Crystal  Symmetry  System  experiment  Method  Remark  Result
beta-NaFeO2-type lithium selenogallate  -  -  volume 22.98 Å³/atom (diffraction)  r²SCAN+rVV10  -  average volume per atom 23.1 Å^3/atom
Ce2O3  P-3m1  -  formation enthalpy -1812 kJ/mol (powder, 298.15 K, solution calorimetry in HCl)  SCAN  -  heat of formation -3.63 eV atom⁻¹
caesium silver antimony chloride double perovskite  Fm-3m, #225  structure from r2SCAN with the rVV10 vdW correction  -  HSE06  -  calculated minimum direct band gap 3.26 eV
berndtite (tin(IV) sulfide)  P-3m1, #164  -  bulk modulus 27.9 GPa  r²SCAN+D3, under hydrostatic pressure  -  bulk modulus K 25 GPa
P-phase sodium niobium oxide  Pbcm, #57  -  a = 5.514, b = 5.562, c = 15.55 Å (diffraction, on the paper's own axes)  HSEsol  -  a 5.454 Å; unit cell dimension b 5.522 Å; c-axis length 15.357 Å
hexagonal Hg3AsS4Cl  P63mc, #186  -  -  LDA  -  heat of formation -0.30 eV atom⁻¹
CsYCdSe3  Cmcm  -  optical gap 2.54 eV (for light along the 11.1 Å axis, at an unstated temperature, by optical absorption, on a single crystal)  HSE06  -  calculated band gap 3.09 eV
NaSc(SeO3)2  Pnma  -  optical gap 5.5 eV (298 K, UV-vis diffuse reflectance)  r²SCAN+D4  -  calculated band gap 4.30 eV
Tl2BiP2S7  C2/c  -  -  BLYP  it relaxed far from the starting structure  calculated minimum direct band gap 2.11 eV
D022 Pd3Ta  -  -  -  revPBE+D3  -  magnetic moment per atom 0.00 μB/atom
cubic mercury thioindate  Fd-3m, #227  -  -  PBEsol  -  heat of formation -0.51 eV atom⁻¹
tetragonal manganese germanium diarsenide  I-42d, #122  -  -  r²SCAN+D3  -  heat of formation -0.20 eV atom⁻¹
scheelite-type barium tungsten oxide  -  -  a = 5.614, c = 12.715 Å (tetragonal)  MS2  -  a 5.633 Å; c-axis length 12.693 Å
orthorhombic dilithium metasilicate  Cmc21, #36  -  a = 9.36, b = 5.395, c = 4.675 Å (diffraction, on the paper's own axes)  r2SCAN  -  a 9.354 Å; unit cell dimension b 5.364 Å; c-axis length 4.665 Å
rock salt rubidium bromide  Fm-3m, #225  -  RbBr (Fm-3m): highest zone-centre phonon 88 cm⁻¹ (film, far-infrared transmission)  r²SCANh  without LO-TO splitting  highest Γ-point phonon frequency 88 1/cm
Re2C  P63/mmc  -  -  B3LYP  -  shear modulus (isotropic average) 270 GPa; polycrystalline Young's modulus E 662 GPa; orientation-averaged Poisson's ratio 0.227; elastic stiffness c11 728 GPa; elastic stiffness c12 220 GPa; elastic stiffness c13 199 GPa
fluorite cerium(IV) oxide  -  -  zone-centre TO phonon 283 cm⁻¹ (fluorite, ceramic, F1u mode, IR reflectivity fit)  r²SCAN+rVV10  -  TO(Γ) frequency 276 1/cm
theta-copper dialuminide  -  -  a = 6.07, c = 4.87 Å (θ (tetragonal), precipitate in Al alloy matrix)  LDA  -  a 5.936 Å; c-axis length 4.781 Å
BaZnF4  Cmc21  -  -  optB88-vdW  -  shear modulus (isotropic average) 25.2 GPa; polycrystalline Young's modulus E 66.1 GPa; orientation-averaged Poisson's ratio 0.314; elastic stiffness c11 132 GPa; elastic stiffness c12 44.7 GPa; elastic stiffness c13 63.8 GPa
argyrodite-type Ag8SiS6  Pna21, #33  -  a = 15.058, b = 7.436, c = 10.541 Å (298 K, powder XRD, on the paper's own axes)  vdW-DF3-opt2  it relaxed far from the starting structure  a 15.015 Å; unit cell dimension b 7.401 Å; c-axis length 10.509 Å
CoSb3  Im-3  -  bulk modulus 90 GPa (skutterudite)  LDA  -  bulk modulus K 103 GPa
monoclinic NiSO4·H2O  C2/c, #15  -  a = 6.829, b = 7.605, c = 7.463 Å (monoclinic kieserite type (alpha), single crystal, 293 K, C2/c setting, single-crystal XRD, on the paper's own axes)  optB88-vdW  -  a 6.793 Å; unit cell dimension b 7.668 Å; c-axis length 7.413 Å; crystallographic angle β 117.19 degrees
LiNiPO4  Pnma  -  -  optB88-vdW  in its own antiferromagnetic order  magnetic moment per atom 0.00 μB/atom
Sr2YNbO6  P21/c  -  volume 14.05 Å³/atom (293 K, diffraction)  r²SCAN+D4  -  average volume per atom 14.0 Å^3/atom
tetragonal magnesium ditantalate  P42/mnm, #136  -  a = 4.719, c = 9.2 Å (diffraction)  HSE06  -  a 4.723 Å; c-axis length 9.185 Å
gamma-caesium lead iodide  -  -  -  HSEsol  -  calculated minimum direct band gap 2.16 eV
MgFe2O4  Imma  on the r2SCAN+D4 structure  -  HSE06  on the structure from r²SCAN+D4  ε_inf 4.69
orthorhombic strontium tetraborate  Pmn21, #31  -  a = 10.706, b = 4.431, c = 4.237 Å (diffraction, on the paper's own axes)  BLYP  -  a 10.922 Å; unit cell dimension b 4.506 Å; c-axis length 4.317 Å
orthorhombic Ag8GeS6  Pna21, #33  -  formation enthalpy -288 kJ/mol (at 298 K, by electromotive force measurements)  r²SCAN+D4  -  heat of formation -0.23 eV atom⁻¹
pyrite-type nickel disulphide  Pa-3, #205  -  formation enthalpy -130 kJ/mol  r²SCAN-L  -  heat of formation -0.37 eV atom⁻¹
monoclinic Nb2K3AsSe11  Cc, #9  -  -  BLYP  it relaxed far from the starting structure  a 15.815 Å; unit cell dimension b 14.005 Å; c-axis length 10.488 Å; crystallographic angle β 98.96 degrees
orthorhombic Y-123  Pmmm, #47  -  formation enthalpy -2660 kJ/mol, or -2.12 eV/atom (solution calorimetry)  revTPSS  -  heat of formation -1.86 eV atom⁻¹